DFT results

DFT (LDA) run on ZrNiRh2 (space group Pmmm) finished: DOS near EF (about ±0.4 eV) = 0.999 states/eV per atom
DFT (r2SCAN) run on BaSr3Sc2O6 (space group C2), on the lattice of BaSr3La2O6 finished: DOS near EF (about ±0.4 eV) = 0.307 states/eV per atom
mBEEF run on Fe3Co2Ni7 (space group C2), biaxial ε∥ = +1%, (001) plane finished: DOS near EF (about ±0.4 eV) = 0.530 states/eV per atom, degree of spin polarisation around EF = -46.08 %, maximum site-projected spin moment = 3.068 μ_B
PBEsol+U run on CaLaScCu6 (space group P6/mmm), on the lattice of CaLaGdCu6 finished: DOS near EF (about ±0.4 eV) = 0.675 states/eV per atom
DFT (PBEsol) run on Ge3Bi6SbAs2 (space group C2/m) finished: DOS near EF (about ±0.4 eV) = 0.519 states/eV per atom
DFT (r2SCAN) run on V6Cr2Mo3In (space group Immm), at 6 GPa finished: DOS near EF (about ±0.4 eV) = 0.751 states/eV per atom
DFT (PBEsol) run on Ca2V2Ni11Pd (space group I4/mmm), under 6 GPa pressure finished: DOS near EF (about ±0.4 eV) = 0.853 states/eV per atom
DFT (PBEsol) run on KNa2Pb2Cl8 (space group P-1) (remark: doubtful: the average over energy may be far from the value at the Fermi level itself, and can even change the other way) finished: DOS near EF (about ±0.4 eV) = 0.306 states/eV per atom
DFT (PBEsol) run on Mn2NiPdAl4 (space group Pmmm), biaxial ε∥ = +4.5%, (001) plane finished: DOS near EF (about ±0.4 eV) = 0.520 states/eV per atom, degree of spin polarisation around EF = -20.61 %, maximum site-projected spin moment = 2.343 μ_B, E_strained − E_unstrained = 36.02 meV per atom, mean biaxial stress (tension positive) = 9.690 GPa
DFT (PBEsol) run on Pt2Ni (space group Immm), collinear AFM, moments changing sign from one (110) plane to the next finished: DOS near EF (about ±0.4 eV) = 1.774 states/eV per atom, maximum site-projected spin moment = 0.002 μ_B, total energy relative to the FM-initialised calculation = 19.99 meV per Ni atom
hybrid DFT (HSE06) run on Fe2Pt5Zn (space group I4/mmm), magnetic ordering: ferromagnetic finished: DOS near EF (about ±0.4 eV) = 0.389 states/eV per atom, degree of spin polarisation around EF = -27.76 %, maximum site-projected spin moment = 3.637 μ_B
DFT (LDA) run on VSiC2 (space group P3m1), ε_[11-20] = +0.5%, uniaxial finished: DOS near EF (about ±0.4 eV) = 0.396 states/eV per atom
DFT (PBEsol) run on Zr4Mn2Ir4NiPtAl4 (space group I-42m) finished: DOS near EF (about ±0.4 eV) = 0.507 states/eV per atom
hybrid DFT (HSE06) run on Y3Sc3AsS5 (space group Cm) finished: DOS near EF (about ±0.4 eV) = 0.371 states/eV per atom
EV93 run on Sn3Bi2Se3Te3 (space group C2/m), +3% (010) biaxial strain, out-of-plane dimension fixed finished: DOS near EF (about ±0.4 eV) = 0.307 states/eV per atom
WC run on Fe2Co7Ni3 (space group Cm) finished: DOS near EF (about ±0.4 eV) = 1.032 states/eV per atom, degree of spin polarisation around EF = -53.94 %, maximum site-projected spin moment = 2.538 μ_B
LDA+SOC run on Ge8SiC7 (space group P3m1), under 2 GPa pressure finished: DOS near EF (about ±0.4 eV) = 0.243 states/eV per atom
DFT (PBEsol) run on Zr3IrNi3Si5 (space group R3m) finished: DOS near EF (about ±0.4 eV) = 0.477 states/eV per atom
DFT (LDA) run on Ga3B3As4Bi2 (space group P3m1), fixed Ga3B3As4Sb2 cell finished: DOS near EF (about ±0.4 eV) = 0.147 states/eV per atom
DFT (PBEsol) run on NdBiSbO4I (space group I4/mmm) finished: DOS near EF (about ±0.4 eV) = 0.603 states/eV per atom, degree of spin polarisation around EF = 98.22 %, maximum site-projected spin moment = 2.805 μ_B
DFT (PBEsol) run on RuPN (space group Cm) finished: DOS near EF (about ±0.4 eV) = 0.253 states/eV per atom, energy relative to the Pmn21 ordering = 52.74 meV per atom
r²SCAN+SOC run on AuCu3-type PuAl3, biaxial ε∥ = +4.5%, (001) plane finished: DOS near EF (about ±0.4 eV) = 0.966 states/eV per atom, maximum site-projected spin moment = 4.983 μ_B, maximum absolute m_orb over all atomic sites = 1.526 μ_B
vdW-DF-cx run on RhCo2Ni8 (space group C2/m), biaxial ε∥ = -2.4%, (010) plane finished: DOS near EF (about ±0.4 eV) = 1.343 states/eV per atom, degree of spin polarisation around EF = -50.64 %, maximum site-projected spin moment = 1.649 μ_B
DFT (r2SCAN) run on La2Ni2O5 (space group Pbam) (remark: doubtful: two programs disagree under PBEsol) finished: DOS near EF (about ±0.4 eV) = 0.259 states/eV per atom
hybrid DFT (HSE06) run on Au7In2Ga2 (space group C2/m), -1.5% biaxial strain in the (001) plane finished: DOS near EF (about ±0.4 eV) = 0.259 states/eV per atom, mean biaxial stress (tension positive) = -1.335 GPa
r²SCAN+rVV10 run on NbSn3S2Se6 (space group P2/m) finished: DOS near EF (about ±0.4 eV) = 0.222 states/eV per atom
DFT (PBEsol) run on BeHgGe2As4 (space group Fmm2) finished: DOS near EF (about ±0.4 eV) = 0.114 states/eV per atom
LAK run on ZrW2AlC2 (space group P63/mmc) (remark: doubtful: the average over energy may be far from the value at the Fermi level itself, and can even change the other way) finished: DOS near EF (about ±0.4 eV) = 0.446 states/eV per atom
DFT (LDA) run on Mn3Sn2 (space group Pnma) finished: DOS near EF (about ±0.4 eV) = 1.112 states/eV per atom, degree of spin polarisation around EF = 3.54 %, maximum site-projected spin moment = 2.161 μ_B [experimental value: ordered moment 2.3 μB (powder, for Mn, neutron diffraction at low temperature)]
mBEEF run on HfPd6Al (space group Cmmm), P4/mmm ordering finished: DOS near EF (about ±0.4 eV) = 0.463 states/eV per atom
DFT (r2SCAN) run on Zr3Nb3N4O6 (space group Amm2) (remark: doubtful: the average over energy may be far from the value at the Fermi level itself, and can even change the other way) finished: DOS near EF (about ±0.4 eV) = 0.350 states/eV per atom
DFT (LDA) run on SnPt2MoTe8 (space group P2/m) finished: DOS near EF (about ±0.4 eV) = 0.583 states/eV per atom